Simulation summary

| compound | space group | case | theory | result | lab value |
|---|---|---|---|---|---|
| Pb2Cs2Cl5Br | Cmmm | - | DFT-PBEsol | CBM effective mass 0.27 mₑ | - |
| TaCsS3 | P63mc | +2% biaxial strain in the (0001) plane | PET-OMat-S (machine-learned potential) | ΔE vs. the undeformed cell 1.937 meV/atom; average in-plane stress (σ_xx + σ_yy)/2 (tensile > 0) 0.488 GPa | - |
| SnGe2SiO8 | Cmm2 | - | r2SCAN+rVV10 | formation energy -2.11 eV/atom | - |
| CSi3O8 | P3 | - | DFT-r2SCAN | m_h* (harmonic average over directions) 1.725 mₑ | - |
| Pb3SnTi2O9 | P4/mmm | - | PBE0 | calculated direct gap E_g,dir 3.669 eV | - |
| Al4NPSb2 | R3m | - | optB88-vdW | density of states within about 0.2 eV of the Fermi energy 0.143 states/eV per atom | - |
| Sn3Ge5 | Pm | - | PET-OMat-S (machine-learned potential) | mean atomic volume 28.6 Å^3/atom | - |
| Al4Se3S | P3m1 | +1.5% biaxial strain in the (0001) plane | MACE-MPA-0+D3(BJ) (machine-learned potential) | ΔE vs. the undeformed cell 3.746 meV/atom; average in-plane stress (σ_xx + σ_yy)/2 (tensile > 0) 1.593 GPa | - |
| aluminum tantalate (AlTaO4) | P-4m2 | - | DFT-PBEsol | mean atomic volume 9.8 Å^3/atom | AlTaO4 (C2/m): volume = 11.73 Å³/atom (diffraction) |
| BiSbSe3 | Cc | -2% biaxial strain in the (100) plane | DFT-PBE | calculated direct gap E_g,dir 0.970 eV | - |
| Al2TaSbO8 | Cm | - | PET-OMat-S (machine-learned potential) | bulk elastic modulus 173 GPa | - |
| Sr2NbZrO6 | I4/m | - | DFT-PBEsol | mean atomic volume 13.3 Å^3/atom | - |